compound, space group, system, theory, V/N [A^3/atom], experiment
CoF2, P42/mnm, -3% biaxial strain in the (001) plane, PET-OMat-S (machine-learned potential), 12, unstrained CoF2 (P42/mnm): volume = 11.68 Å³/atom (diffraction)
hexagonal AgCu2Al, "P-6m2, No. 187", -, PET-OMat-S (machine-learned potential), 14, -